compound	space group	system	observed	method	remark	result
gamma-trisilicon tetranitride	Fd-3m, #227	-	a = 7.735 Å (cubic spinel (c-Si3N4), 300 K, synchrotron x-ray powder diffraction)	r²SCAN-L	-	a 7.739 Å
Na2ZnSn2S6	Fdd2, #43	-	volume = 25.28 Å³/atom (293 K, diffraction)	PBE	-	atomic volume 26.7 Å³ per atom
UAl3	Pm-3m	-	volume = 19.23 Å³/atom (diffraction)	BEEF-vdW	-	atomic volume 19.7 Å³ per atom
Tl6SI4	P4/mnc, #128	-	formation enthalpy = -595 kJ/mol (at 298 K, by electromotive force measurements)	B3LYP	it relaxed far from the starting structure	ΔHf -0.76 eV/atom
alpha-germanium(II) sulfide	-	-	electronic permittivity = 14.8 (along c)	HSE06	-	electronic dielectric constant 9.20
dilithium metasilicate (Li2SiO3)	Cmc2_1, #36	r²SCAN-relaxed geometry	-	PBE0	-	computed band-gap energy 7.92 eV
neodymium ferrite (NdFeO3)	Pnma, #62	-	ordered moment = 4.57 μB (for Fe, 43 K)	r²SCAN+D4	4f moments left out	site-resolved spin magnetic moment of Fe 3.80 Bohr magnetons
dicalcium cuprate (Ca2CuO3)	Immm, #71	-	volume = 12.56 Å³/atom (diffraction)	vdW-DF2	-	atomic volume 13.3 Å³ per atom
As2O5	P212121	-	formation enthalpy = -924.9 kJ/mol (orthorhombic, 298.15 K)	PBE	-	ΔHf -1.05 eV/atom
Bi4GeTe7	P-3m1	-	band gap = 0.21 eV (electrical resistivity)	vdW-DF2	-	computed direct band gap 0.53 eV
rock-salt zirconium(III) nitride	-	-	bulk modulus = 216 GPa (single crystal, from measured single-crystal elastic constants)	PBE+D3	-	bulk modulus 264 GPa
NaAlGe	P4/nmm, #129	-	-	optB88-vdW	-	ΔHf -0.26 eV/atom